First-principles data

BeAl$_{2}$GeN$_{4}$ (#121) by r²SCAN -> atomic volume 10 Å3/atom
Sc$_{4}$SeS$_{4}$ (#12) by r²SCAN -> atomic volume 20 Å3/atom
BO (#14) by r²SCAN -> atomic volume 10 Å3/atom
HfTiO$_{4}$ (#15) by r²SCAN -> atomic volume 10 Å3/atom
Na$_{3}$LiMg$_{4}$Al$_{2}$(PO$_{4}$)$_{6}$ (#5) by r²SCAN -> atomic volume 10 Å3/atom
GeSe (#63) by r²SCAN+D4 -> atomic volume 27 Å3/atom; vs lab value: GeSe (Pnma): volume = 22.57 Å³/atom (diffraction)
Rb$_{7}$Na$_{6}$Cu$_{30}$Au$_{14}$ (#123) by r²SCAN -> atomic volume 19 Å3/atom
Ba2HgSbO6 (Fm-3m) by r²SCAN -> atomic volume 15 Å3/atom